Computed values

Q: What does DFT (PBE) give for D03 Fe3Si (1 1 0) (7.9 Å film)?
A: The surface energy is 2.25 J/m².

Q: What does DFT (PBE) give for Zn2MgO3 [Cm, No. 8]?
A: The computed band gap is 1.43 eV.
Experiment gives Zn2MgO3 (alloy, P63mc) a band gap of 3.99 eV (film, optical transmission).

Q: What does MACE-MPA-0 (machine-learned potential) give for AlNi (11-20) [R-3m, No. 166] (5.5 Å film)?
A: The surface energy is 1.59 J/m².

Q: What does DFT (PBEsol) give for Hg3SeTe2 [P3m1, No. 156]?
A: The lattice constant a is 4.524 Å and the lattice constant c is 11.07 Å.

Task: estimate the DFT (PBEsol) result for TiSi2TaC4 [P3m1, No. 156].
Answer: density of states within about 0.4 eV of the Fermi level 0.252 states/eV per atom

Q: What does DFT (PBEsol) give for rock salt MgO (0 0 1) (10.5 Å film)?
A: The electron affinity is 1.61 eV.
Experimentally, MgO (Fm-3m) has an electron affinity of 1 eV.

Task: estimate the DFT (r2SCAN) result for MgGeO2 (0 0 1) [Pnma, No. 62] (10.1 Å film).
Answer: surface energy 0.52 J/m²

Q: What does DFT (r2SCAN) give for a sheet of In5GaTe3Se3 [Cm] (2 layers) (remark: doubtful)?
A: The electron affinity is 4.10 eV.

Q: What does HSE06@PBE give for a (001) film of CsI (about 12 Å thick, with K for the outermost Cs)?
A: The computed smallest direct gap is 4.502 eV.

Task: estimate the MACE-MPA-0 (machine-learned potential) result for NbTi5 [Cm, No. 8].
Answer: formation energy 0.03 eV per atom

Q: What does DFT (LDA) give for a (100) film of TaW (about 10 Å thick, with Mo for the outermost Ta) (remark: doubtful)?
A: The density of states within about 0.2 eV of the Fermi level is 1.464 states/eV per atom.

Q: What does SCAN give for ordered CdS0.5Se0.5 (11-20) [P3m1, No. 156] (8.4 Å film) (remark: doubtful: it includes the strain energy of another functional's geometry)?
A: The surface energy is 0.36 J/m².